| formula | space group | case | theory | remark | result | observed |
|---|---|---|---|---|---|---|
| HfBeGa2 | P4/mmm, #123 | (100)-oriented surface | DFT-r2SCAN | - | E_surf 1.6 J/m2 | - |
| SrTi2SnO6 | Fm-3m, #225 | - | DFT-r2SCAN | - | ΔH_f -2.9 eV/atom | - |
| Li2Ge2Te3 | R-3m, #166 | - | HSE06+D3 | - | magnetization M 0.0 μB per atom | - |
| Fe2RuTe3Se3 | Pmn21, #31 | - | r²SCAN+rVV10 | - | shear modulus 86 GPa; E-modulus 207 GPa | - |
| V2Mo3O14 | P1, #1 | - | r²SCAN+U | without LO-TO splitting | highest Γ-point phonon frequency 1066 cm^-1 | - |
| Gd2TiGeO7 | Imma, #74 | - | a learned potential, harmonic, on a structure that the potential relaxed and DFT didn't | - | lowest Γ-point optical phonon frequency from a machine-learned potential (negative if imaginary) 47 cm^-1; highest Γ-point phonon frequency without LO-TO splitting (machine-learning potential) 774 cm^-1; lowest phonon frequency at cell-doubling wavevectors from a machine-learning potential (negative if imaginary) 52 cm^-1; MLIP minimum phonon frequency ω_min (negative if imaginary, otherwise 0) 0 cm^-1; highest phonon frequency from a machine-learned interatomic potential 795 cm^-1; average phonon frequency from a machine-learning interatomic potential 362 cm^-1 | - |
| rock-salt calcia | - | temperature: 600 | DFT-r2SCAN | - | phonon thermal conductivity κ_ph in the direction where it is highest, from the Boltzmann equation with r2SCAN at 600 K 12.35 W/mK; isotopically pure average lattice thermal conductivity at 600 K (r2SCAN, BTE) 12.54 W/mK; proportion of heat-carrying phonon scattering due to four-phonon interactions in an r2SCAN BTE calculation at 600 K 19.0 %; phonon mean free path at 50% cumulative lattice thermal conductivity at 600 K (BTE, r2SCAN) 13.3 nm; lattice contribution to the thermal conductivity along a at 600 K (Boltzmann transport, r2SCAN functional) 12.35 W/mK; lattice thermal conductivity along the b axis at 600 K (BTE, r2SCAN) 12.35 W/mK | - |
| La3In5O12 | Ia-3d, #230 | - | DFT-HSE06 | - | magnetization M 0.0 μB per atom | - |
| Zr4Ti5As2 | Pbam, #55 | - | DFT (LDA) | - | calculated E_gap 0.0 eV | - |
| Cu6V2SeS7 | R3m, #160 | - | r²SCAN+rVV10 | - | B_0 49 GPa | - |
| IrPtP4 | P21/c | - | DFT-r2SCAN | - | density 9.12 g cm⁻³; ΔE vs. competing phases 34 meV atom⁻¹; cohesive energy per atom 5.17 eV/atom | - |
| scandium oxysulphide | P-3m1, #164 | - | DFT-r2SCAN | - | ΔH_f -3.3 eV/atom | Sc2O2S (hexagonal, P63/mmc): formation enthalpy = -1828 kJ/mol (298 K) |
| CaLa5In2 | I4/mmm | - | DFT-r2SCAN | - | atomic volume 33 Å³/atom | - |
| Ba2AuP | Cmcm | - | r²SCAN's bands fitted to HSE06's (with spin-orbit coupling) | - | E_g of the adopted band structure in HSE06 with spin-orbit interaction 0.60 eV | - |
| andalusite-type Al2GeO5 | - | - | G0W0 from r²SCAN | - | p-type Fermi surface complexity factor N_v*K* from G0W0 1.4; m_h* (G0W0, lightest direction) 1.86 m_e; G0W0 hole effective mass along the heaviest direction 10.47 m_e; assured hole Fermi-surface complexity factor N_v*K* at the G₀W₀ level 1.4; assured m*_DOS,h (G₀W₀) 3.14 m_e | - |
| YAu8Sc7S16 | Pm, #6 | - | r²SCANh | - | low-frequency dielectric constant 15 | - |
| Ge2SeS | Pmc21 | temperature: 600, bands: hse06, carriers: holes, doping: 19 | AMSET without the carriers' screening of phonons (r²SCAN's bands fitted to HSE06's, with spin-orbit coupling) | - | hole mobility at 600 K (AMSET) 13 cm²/Vs; μ_h (AMSET, 600 K, second-best axis) 12 cm²/Vs; fraction of hole scattering due to polar phonons in the pure crystal at 600 K 85 %; Fröhlich scattering rate for holes in the pristine material at 600 K 129.2 per ps; AMSET carrier mobility at a p-type doping level of 10¹⁹ cm⁻³ and T = 600 K 12 cm²/Vs; AMSET electrical conductivity at 600 K for a hole concentration of 10¹⁹ cm⁻³ 19 S/cm | - |
| wurtzite germanium carbide | - | - | DFT-HSE06 | - | atomic volume 12 Å³/atom | - |
| chromium(IV) oxide | I4/m, #87 | - | r²SCAN+rVV10, from the Fermi surface | - | average plasma frequency 1.25 eV | CrO2 (rutile, P42/mnm): plasma energy = 2 eV (film, approximate, decoupled (unscreened) plasma energy, optical reflectivity) |
| KAgTa2O6 | R32, #155 | - | DFT-r2SCAN | - | calculated minimum direct band gap 2.58 eV | - |
| Sr2AlSiBO7 | P21, #4 | - | G0W0 from r²SCAN (with r²SCAN's spin-orbit coupling added) | - | minimum vertical band gap from one-shot GW with spin-orbit coupling 7.69 eV; calculated G₀W₀+SOC gap difference E_g(direct) − E_g(fundamental) 0.29 eV | - |
| Ta5Nb3O12 | P321, #150 | - | DFT-HSE06 | - | atomic volume 11 Å³/atom | - |
| Co2TaAl | Fm-3m, #225 | - | DFT-r2SCAN | - | magnetization M 0.5 μB per atom | saturation moment per atom = 0.375 μB (L2_1) |
| OsOBr2 | Immm | - | r²SCAN+rVV10 | - | ΔH_f -0.6 eV/atom | - |
| GaCr2Te4 | Fd-3m, #227 | - | DFT-r2SCAN | - | calculated E_gap 0.0 eV | - |
| TlBaPbBiAsF5 | Pmn21, #31 | - | DFT-HSE06 | - | calculated minimum direct band gap 0.69 eV | - |
| DyCuZnAl2 | I4mm, #107 | - | phonons alone in r²SCAN, at 300 K | - | mean free path of conduction electrons at room temperature with the r2SCAN meta-GGA 12.6 nm | - |
| yttrium tetraboride | P4/mbm, #127 | - | r²SCAN, at 300 K with vibrations | - | phonon-corrected volume V at room temperature from the r2SCAN meta-GGA 10.26 Å³/atom | volume = 10.16 Å³/atom (diffraction) |
| (O2)SbF6 | C2/m | - | DFT-HSE06 | - | calculated E_gap 2.8 eV | - |
| BaMgNi2O6 | R-3 | temperature: 300 | DFT-HSE06 | - | lattice thermal conductivity along the most conductive direction at room temperature from the Boltzmann transport equation with HSE06 25.02 W/mK; isotropic average of κ_l at room temperature in the absence of isotopic disorder (HSE06 Boltzmann transport calculation) 20.23 W/mK; τ_4ph⁻¹/τ_tot⁻¹ for heat-carrying phonons at room temperature (HSE06, Boltzmann equation) 4.6 %; cutoff MFP giving half of the total lattice thermal conductivity at room temperature by the BTE with the HSE06 hybrid functional 30.5 nm; κ_lat (a axis, 300 K, HSE06 BTE) 25.02 W/mK; κ_lat along the b axis at room temperature from the phonon Boltzmann equation in HSE06 25.02 W/mK | - |
| Ti3VAl2N2 | P3m1, #156 | - | DFT-PBEsol | - | B_0 171 GPa | - |
| YPd3S4 | Pm-3n, #223 | - | DFT-r2SCAN | - | magnetization M 0.0 μB per atom | - |